Calculated properties

| Crystal | Symmetry | Case | measured | Functional | Remark | Result |
|---|---|---|---|---|---|---|
| BaPbOsO6 | P312 | neutral O_{i} defect, 27-atom simulation cell | - | LDA | - | calculated widest band gap in the vicinity of the Fermi level 0.661 eV; calculated HOMO-LUMO gap 0.661 eV |
| Ga3AlN2P2 | Amm2 | neutral P_{Al} defect, 32-atom simulation cell | - | HSE06 | - | calculated widest band gap in the vicinity of the Fermi level 0.823 eV; calculated HOMO-LUMO gap 0.823 eV |
| Sc3InAl2N6 | Pmmm | neutral Sc_{In} defect, 48-atom simulation cell | - | HSE06 | - | calculated widest band gap in the vicinity of the Fermi level 1.849 eV; calculated HOMO-LUMO gap 1.849 eV |
| cubic BZO | Pm-3m | - | band gap = 5.3 eV (cubic perovskite) | r²SCAN0 | - | calculated widest band gap in the vicinity of the Fermi level 5.857 eV; calculated HOMO-LUMO gap 5.857 eV |
| perovskite calcium titanium oxide | Pnma | Ta_{Ti} defect, doped with 12.5% tantalum | undoped CaTiO3 (perovskite, Pnma): band gap = 3.56 eV | HSE06 | doubtful: the moment doesn't fit the electron count, so bands are partly filled on this k-mesh | calculated widest band gap in the vicinity of the Fermi level 3.860 eV; calculated HOMO-LUMO gap 0.000 eV; net magnetic moment of the simulation cell (spin only) 0.500 Bohr magnetons; largest on-site spin moment 0.084 Bohr magnetons |
| Li2MnBr5 | Cm | Ni_{Mn} defect, 1 out of 4 | - | r2SCAN | doubtful | calculated widest band gap in the vicinity of the Fermi level 0.938 eV |
| Sr2MnS2F2 | P-4m2 | Cr_{Mn} defect, 1 out of 4 | - | optB88-vdW | - | calculated widest band gap in the vicinity of the Fermi level 1.031 eV; calculated HOMO-LUMO gap 0.046 eV |
| hexagonal InGaO3 | - | Te_{Ga} defect, doped with 25% tellurium | undoped InGaO3 (β-Ga2O3 type, C2/m): band gap = 3.3 eV (approximate) | r2SCAN | - | calculated widest band gap in the vicinity of the Fermi level 1.122 eV; calculated HOMO-LUMO gap 0.000 eV |
| monazite-type lanthanum arsenate | - | Si_{As} defect, 1 out of 4 | - | DD-PBE0 | - | calculated widest band gap in the vicinity of the Fermi level 4.250 eV; calculated HOMO-LUMO gap 3.196 eV; net magnetic moment of the simulation cell (spin only) 1 Bohr magnetons; largest on-site spin moment 0.710 Bohr magnetons |
| Sc2CrSbO8 | Cmmm | Hf_{Sc} defect, 1 out of 8 | - | N12 | doubtful | calculated widest band gap in the vicinity of the Fermi level 0.364 eV |
| Cd3STe2 | P3m1 | P_{S} defect, 1 out of 4 | - | r2SCAN | - | calculated widest band gap in the vicinity of the Fermi level 0.862 eV; calculated HOMO-LUMO gap 0.000 eV |
| lithium yttrium tungstate | P2/c | S_{O} defect (site 3 of 4), doped with 3.12% sulfur | - | PBEsol | doubtful: the cell isn't fully relaxed | calculated widest band gap in the vicinity of the Fermi level 2.405 eV; calculated HOMO-LUMO gap 2.405 eV |
| NaBS2 | R-3c | - | - | r²SCAN0 | - | calculated widest band gap in the vicinity of the Fermi level 4.575 eV; calculated HOMO-LUMO gap 4.575 eV |
| CdZn7SeTe7 | P1 | S_{Te} defect (site 2 of 7), 1 out of 14 | - | HISS | - | calculated widest band gap in the vicinity of the Fermi level 2.229 eV; calculated HOMO-LUMO gap 2.229 eV |
| MgCdSi2P4 | I-4 | - | - | PBEsol | - | calculated widest band gap in the vicinity of the Fermi level 1.327 eV; calculated HOMO-LUMO gap 1.327 eV |
| K2NaGaI4 | P2/m | neutral Na_{K} defect (site 1 of 2), 32-atom simulation cell | - | r²SCAN-L | - | calculated widest band gap in the vicinity of the Fermi level 3.226 eV; calculated HOMO-LUMO gap 3.226 eV |
| LaIn2BiSe4 | P2/m | S_{Se} defect (next to 2 Bi, 3 In and 1 La), 1 out of 16 | - | optB88-vdW | doubtful: the cells may differ in a second way, such as a distortion that only some of them made, so their differences needn't come from the stated change | calculated widest band gap in the vicinity of the Fermi level 0.292 eV; calculated HOMO-LUMO gap 0.292 eV |
| triclinic silver dimolybdate | - | Mn_{Ag} defect (5-fold site), 1 out of 8 | undoped Ag2Mo2O7 (P-1): band gap = 2.63 eV (diffuse reflectance) | HSE06 | doubtful: the moment doesn't fit the electron count, so bands are partly filled on this k-mesh | calculated widest band gap in the vicinity of the Fermi level 2.129 eV; calculated HOMO-LUMO gap 0.000 eV; net magnetic moment of the simulation cell (spin only) 5 Bohr magnetons; largest on-site spin moment 4.517 Bohr magnetons |
| bismuth oxyselenide | I4/mmm | - | - | optPBE-vdW | - | calculated widest band gap in the vicinity of the Fermi level 0.418 eV; calculated HOMO-LUMO gap 0.418 eV |
| Ag11SnP4Se16 | Cm | - | - | mBEEF | - | calculated widest band gap in the vicinity of the Fermi level 0.598 eV; calculated HOMO-LUMO gap 0.000 eV |
| HgZn5Se6 | R3 | - | - | DD-r²SCANH | - | calculated widest band gap in the vicinity of the Fermi level 2.038 eV; calculated HOMO-LUMO gap 2.038 eV |
| Cd3Zn3Se2Te4 | Pm | P_{Se} defect (next to 4 Cd), 1 out of 4 | - | WC | - | calculated widest band gap in the vicinity of the Fermi level 0.802 eV; calculated HOMO-LUMO gap 0.000 eV |
| ScInCrF6 | C2 | - | - | DSH | - | calculated widest band gap in the vicinity of the Fermi level 6.751 eV; calculated HOMO-LUMO gap 6.751 eV; largest on-site spin moment 3.414 Bohr magnetons |
| B1 lead(II) telluride | - | - | band gap = 0.32 eV (298 K) | optB88-vdW+U | - | calculated widest band gap in the vicinity of the Fermi level 0.820 eV; calculated HOMO-LUMO gap 0.820 eV |